Calculated properties

Within DFT (PBEsol), ordered Hf0.5Ti0.5Ag5 in I4/mmm, No. 139 (-1% uniaxial deformation along [001]) is found to have a DOS near EF (about ±0.4 eV) of 0.557 states/eV per atom, a ΔE vs. the undeformed cell of 0.338 meV per atom and a σ (uniaxial, tension positive) of -0.665 GPa.

Within rev-vdW-DF2, Nb2Se in P4/nmm, No. 129 ((001) plane strained biaxially by +2%, remaining dimensions unchanged) is found to have a DOS near EF (about ±0.2 eV) of 0.620 states/eV per atom.

Within r2SCAN+rVV10, BTe in Fmm2 (+2.25% shear strain between [010] and [100]) is found to have a ΔE vs. the undeformed cell of 0.519 meV per atom and a shearing stress (τ) of 0.339 GPa.

lithium aluminum disulfide in R3m, No. 160 was studied in DFT (PBEsol), where its B0 equals 64 GPa.

Mo2Nb3Ru2 in R-3m, No. 166 was studied in PET-OMat-S (machine-learned potential), where its B0 equals 219 GPa.

As measured, Lu2S3 (R-3c) has a band gap of 3.2 eV. Within PBE0, lutetium(III) sulfide in R-3m, No. 166 is found to have a computed band gap of 3.73 eV.

Within MACE-MPA-0 (machine-learned potential), C6CrSi4Zr in Pmm2, No. 25 (remark: without LO-TO splitting) is found to have a highest optical phonon frequency at Γ of 793 cm⁻¹.

Within PET-OMat-S (machine-learned potential), La4PTe3 in Cmmm, No. 65 is found to have a volume of 32.5 Å³/atom.

Within DFT (PBEsol), Ag4Sr in I4/mmm, No. 139 (+0.8% (100) biaxial strain) is found to have a volume of 22.3 Å³/atom.

Ag2Ta5W in P-4m2, No. 115 was studied in HISS, where its DOS near EF (about ±0.2 eV) equals 0.944 states/eV per atom.

As measured, C9H7N5 (P-1) at ambient pressure has a volume of 10.68 Å³/atom (293 K, diffraction). Within rVV10, C9H7N5 in P-1 (at 4.5 GPa) (remark: doubtful: the cell isn't fully relaxed) is found to have a volume of 8.4 Å³/atom.

Within PET-MAD-S 1.6 (machine-learned potential), Cl6SiSr in Fm-3m, No. 225 is found to have a volume of 32.9 Å³/atom.

WTiS4 in P-6m2 was studied in r2SCAN+D3(BJ), where its c33 equals 54.24 GPa, its c44 equals 11.38 GPa and its ν_VRH equals 0.255.

Experiment gives NbPd3 (I4/mmm) a volume of 14.90 Å³/atom (diffraction). Within DFT (PBEsol), D022 NbPd3 is found to have a volume of 14.9 Å³/atom.

In experiments on unstrained NbN (Fm-3m), the band gap is 0 eV (a metal, no gap). Within DFT (LDA), delta′-NbN in P63/mmc (+2.25% shear strain between [0001] and [1-100]) is found to have a computed band gap of 0.00 eV.

Within DFT (r2SCAN), TmCd3 in Pm-3m is found to have a magnetic moment per atom of 0.34 μB/atom.

Within hybrid DFT (HSE06), AgAu3In in C2/c, No. 15 is found to have a computed band gap of 0.00 eV.

CoNi4Pd6Pt in Amm2, No. 38 was studied in DFT (r2SCAN), where its magnetic moment per atom equals 0.68 μB/atom.

Be2Mg3Se2Te3 in R3m, No. 160 was studied in DFT (r2SCAN), where its me* equals 0.25 m_e.

Li6TeO6 in R-3 was studied in hybrid DFT (HSE06), where its computed band gap equals 5.12 eV.

C7H8S in P2_1, No. 4 (+2.4% (010) biaxial strain) was studied in r2SCAN+D3(BJ), where its harmonic mean of the directional hole effective masses equals 5.252 m_e, its ΔE vs. the undeformed cell equals 0.248 meV per atom and its average in-plane stress (tensile positive) equals 0.134 GPa.

S4Se2TaV2 in P3m1, No. 156 was studied in r2SCAN-L, where its DOS near EF (about ±0.2 eV) equals 0.425 states/eV per atom, its DOS spin polarization near EF equals -34.26 % and its maximum atom-resolved spin moment equals 0.935 Bohr magnetons.

Within DFT (LDA), Cu2MoSe4 in Ama2, No. 40 (remark: doubtful: it includes the strain energy of another functional's geometry) is found to have a heat of formation of -0.05 eV per atom.

Within DFT (r2SCAN), InLiPdZr in P-43m, No. 215 is found to have a volume of 17.6 Å³/atom.